Simulation summary

When Gd2Si2O7 (C2/m) (at 5 GPa) is calculated with r2SCAN, the volume per atom is 13.0 Å³/atom. In experiments on Gd2Si2O7 (P-1) at ambient pressure, the volume is 12.29 Å³/atom (diffraction).
When FePdCu2 (P4mm) (uniaxially strained by +1% along [100]) is calculated with EAM (force field), the volume per atom is 12.8 Å³/atom.
We ran PET-MAD-S 1.6 (machine-learned potential) on In4GaP4Sb (Imm2) (at 6 GPa) and found that its volume per atom is 24.1 Å³/atom.
We ran HSE06 on ZnPbSb2 (I-42d) and found that its volume per atom is 33.1 Å³/atom.
We ran PBEsol on FePdRhGe (F-43m) and found that its volume per atom is 13.6 Å³/atom.
We ran PBEsol on half-Heusler ScRhTe (under biaxial strain of +2.25% in the (001) plane) and found that its volume per atom is 20.8 Å³/atom.
When Pd3Se2 (R32) (pressurized to 2.5 GPa) is calculated with HSEsol, the volume per atom is 17.7 Å³/atom.
We ran HSE12+SOC on Ag2HgGeS2Te2 (Fmm2) and found that its volume per atom is 27.6 Å³/atom.
We ran SCAN on TiPtPd2 (P4/mmm) and found that its volume per atom is 14.6 Å³/atom.
When IrCu2Al (F-43m) is calculated with r2SCAN, the volume per atom is 12.8 Å³/atom.
We ran r²SCAN0 on RbNa2H3 (Immm) (uniaxially strained by +0.75% along [001]) and found that its volume per atom is 18.3 Å³/atom.
When GeSnS3Te (P3m1) (-1.5% biaxial strain in the (0001) plane) is calculated with r²SCAN+D3(BJ), the volume per atom is 22.6 Å³/atom.
When NaCl (under biaxial strain of +0.8% in the (110) plane) is calculated with LDA, the volume per atom is 20.7 Å³/atom. As measured, unstrained NaCl (Fm-3m) has a volume of 21.99 Å³/atom (293 K, diffraction).
When ordered La3Zn2Al0.5Ga0.5 (I4/mmm) is calculated with r2SCAN, the volume per atom is 26.7 Å³/atom.
When Cs4Zn4AsP3 (Imm2) is calculated with PBEsol, the volume per atom is 28.0 Å³/atom.
We ran r²SCAN+rVV10 on TiWIr6 (P4/mmm) and found that its volume per atom is 14.3 Å³/atom.